First-principles data

SevenNet-l3i5 (machine-learned potential) run on HfTiVN3 (P3m1, no. 156) finished: G_VRH = 87.23 GPa, modulus of elasticity (Hill average) = 234.5 GPa, elastic modulus C11 = 363.5 GPa, elastic modulus C12 = 209.6 GPa, elastic modulus C13 = 195.9 GPa, elastic modulus C33 = 335.4 GPa
PET-MAD-S 1.6+D3(BJ) (machine-learned potential) run on Hf3Si3N8 (R-3m, no. 166) finished: G_VRH = 87.12 GPa, modulus of elasticity (Hill average) = 233.3 GPa, elastic modulus C11 = 371.3 GPa, elastic modulus C12 = 193.6 GPa, elastic modulus C13 = 139.6 GPa, elastic modulus C33 = 491.2 GPa
PET-OMAD-S (machine-learned potential) run on Al4C2TeSe (R3m, no. 160) finished: G_VRH = 36.65 GPa, modulus of elasticity (Hill average) = 94.09 GPa, elastic modulus C11 = 165.4 GPa, elastic modulus C12 = 46.28 GPa, elastic modulus C13 = 33.91 GPa, elastic modulus C33 = 109.2 GPa
EAM (force field) run on ZrTa (Pm-3m, no. 221) finished: G_VRH = 54.01 GPa, modulus of elasticity (Hill average) = 144.5 GPa, E − E(P-3m1) = -104.1 meV per atom, polycrystalline Poisson's ratio ν (Hill average) = 0.338
GGA-PBEsol run on wurtzite GaN (P63mc) finished: G_VRH = 107.2 GPa, modulus of elasticity (Hill average) = 270.4 GPa, elastic modulus C11 = 344.4 GPa, elastic modulus C12 = 128.2 GPa, elastic modulus C13 = 92.85 GPa; vs experiment: shear modulus 120 GPa (isotropic average), Young's modulus 320 GPa, C11 390 GPa (wurtzite, single crystal, bulk), C12 145 GPa (single crystal, 300 K), C13 106 GPa (wurtzite)
PET-OMat-S (machine-learned potential) run on VZr3N4 (Cmmm, no. 65) finished: G_VRH = 126.2 GPa, modulus of elasticity (Hill average) = 320.9 GPa, polycrystalline Poisson's ratio ν (Hill average) = 0.272, polycrystalline longitudinal sound velocity = 7.628 km/s, v_t (polycrystal) = 4.272 km/s, elastic Debye temperature θ_D = 628.5 K
PET-OMat-S (machine-learned potential) run on Cu3Au-type NbIr3 finished: G_VRH = 191.0 GPa, modulus of elasticity (Hill average) = 469.9 GPa, elastic modulus C11 = 475.1 GPa, elastic modulus C12 = 197.9 GPa, elastic modulus C44 = 236.7 GPa
MACE-MPA-0 (machine-learned potential) run on Hf3ZrN4 (Cmmm) finished: G_VRH = 129.2 GPa, modulus of elasticity (Hill average) = 334.8 GPa, polycrystalline Poisson's ratio ν (Hill average) = 0.295, polycrystalline longitudinal sound velocity = 6.083 km/s, v_t (polycrystal) = 3.280 km/s, elastic Debye temperature θ_D = 478.9 K
PET-OMAD-S (machine-learned potential) run on ZrSiC2 (R3m, no. 160) finished: G_VRH = 54.60 GPa, modulus of elasticity (Hill average) = 147.1 GPa, elastic modulus C11 = 271.8 GPa, elastic modulus C12 = 86.58 GPa, elastic modulus C13 = 102.1 GPa, elastic modulus C33 = 322.1 GPa
PET-OMat-S+D3(BJ) (machine-learned potential) run on HgZn3Te4 (P3m1) finished: G_VRH = 17.93 GPa, modulus of elasticity (Hill average) = 47.52 GPa, elastic modulus C11 = 68.17 GPa, elastic modulus C12 = 35.35 GPa, elastic modulus C13 = 28.03 GPa, elastic modulus C33 = 88.94 GPa
PET-OMat-S (machine-learned potential) run on Mn2Co (Fmmm, no. 69) finished: G_VRH = 57.92 GPa, modulus of elasticity (Hill average) = 157.4 GPa, polycrystalline Poisson's ratio ν (Hill average) = 0.359, polycrystalline longitudinal sound velocity = 5.638 km/s, v_t (polycrystal) = 2.643 km/s, elastic Debye temperature θ_D = 395.1 K
rigid-ion Morse (force field) run on CaZn3O4 (Amm2, no. 38) finished: G_VRH = 17.53 GPa, modulus of elasticity (Hill average) = 49.94 GPa, polycrystalline Poisson's ratio ν (Hill average) = 0.424, polycrystalline longitudinal sound velocity = 5.424 km/s, v_t (polycrystal) = 1.967 km/s, elastic Debye temperature θ_D = 277.6 K
SevenNet-l3i5 (machine-learned potential) run on Ba2ZrPbO6 (P4/mmm, no. 123) finished: G_VRH = 73.28 GPa, modulus of elasticity (Hill average) = 184.2 GPa, elastic modulus C11 = 241.8 GPa, elastic modulus C12 = 69.80 GPa, elastic modulus C13 = 69.66 GPa, elastic modulus C33 = 234.2 GPa
PET-OMat-S (machine-learned potential) run on YNiPdAl3 (P63/mmc) finished: G_VRH = 63.14 GPa, modulus of elasticity (Hill average) = 159.2 GPa, elastic modulus C11 = 177.3 GPa, elastic modulus C12 = 60.04 GPa, elastic modulus C13 = 78.23 GPa, elastic modulus C33 = 218.2 GPa
MACE-MPA-0 (machine-learned potential) run on InB2AlN4 (P-4m2, no. 115) finished: G_VRH = 110.0 GPa, modulus of elasticity (Hill average) = 283.2 GPa, elastic modulus C11 = 438.2 GPa, elastic modulus C12 = 59.02 GPa, elastic modulus C13 = 162.8 GPa, elastic modulus C33 = 352.2 GPa
SevenNet-l3i5 (machine-learned potential) run on NaCuAs (P63/mmc) finished: G_VRH = 17.49 GPa, modulus of elasticity (Hill average) = 46.11 GPa, elastic modulus C11 = 95.80 GPa, elastic modulus C12 = 61.47 GPa, elastic modulus C13 = 18.38 GPa, elastic modulus C33 = 44.29 GPa
PET-OMat-S (machine-learned potential) run on KSrAu2Al2 (Cm, no. 8) finished: G_VRH = 18.59 GPa, modulus of elasticity (Hill average) = 48.08 GPa
PET-OMAD-S (machine-learned potential) run on Ti2NbRu3 (P4/mmm) finished: G_VRH = 86.65 GPa, modulus of elasticity (Hill average) = 229.4 GPa, elastic modulus C11 = 343.1 GPa, elastic modulus C12 = 124.0 GPa, elastic modulus C13 = 171.4 GPa, elastic modulus C33 = 339.1 GPa
GGA-PBEsol run on B2AsSb (P3m1, no. 156) finished: G_VRH = 102.4 GPa, modulus of elasticity (Hill average) = 239.0 GPa, elastic modulus C11 = 267.6 GPa, elastic modulus C12 = 52.54 GPa, elastic modulus C13 = 29.72 GPa
MACE-MPA-0 (machine-learned potential) run on Ca3Au3SbPAs (P-6, no. 174) finished: G_VRH = 21.23 GPa, modulus of elasticity (Hill average) = 57.05 GPa, elastic modulus C11 = 87.08 GPa, elastic modulus C12 = 50.49 GPa, elastic modulus C13 = 48.12 GPa, elastic modulus C33 = 80.75 GPa
PET-OMat-S (machine-learned potential) run on MoO2Se (P4/mmm) finished: G_VRH = 71.89 GPa, modulus of elasticity (Hill average) = 179.9 GPa, elastic modulus C11 = 396.7 GPa, elastic modulus C12 = 36.04 GPa, elastic modulus C13 = 21.74 GPa, elastic modulus C33 = 196.1 GPa
DFT-LDA run on NaInBr4 (P3m1) finished: G_VRH = 9.94 GPa, modulus of elasticity (Hill average) = 27.05 GPa, elastic modulus C11 = 42.89 GPa, elastic modulus C12 = 23.50 GPa, elastic modulus C13 = 28.07 GPa, elastic modulus C33 = 48.07 GPa
GGA-PBEsol run on wurtzite GaSb (remark: doubtful) finished: G_VRH = 29.03 GPa, modulus of elasticity (Hill average) = 72.76 GPa, elastic modulus C11 = 93.39 GPa, elastic modulus C12 = 35.10 GPa, elastic modulus C13 = 19.59 GPa, elastic modulus C33 = 107.2 GPa; vs experiment: GaSb (F-43m): shear modulus 34.2 GPa (isotropic average of measured elastic constants), Young's modulus 85 GPa (polycrystal, 298 K)
PET-OMat-S (machine-learned potential) run on YZr2Ni3Al3 (Imm2) finished: G_VRH = 47.95 GPa, modulus of elasticity (Hill average) = 126.4 GPa, maximum zone-centre phonon frequency ω_max of the modelled cell = 333.6 1/cm, total-energy difference E − E(ordered Amm2) = 3.254 meV per atom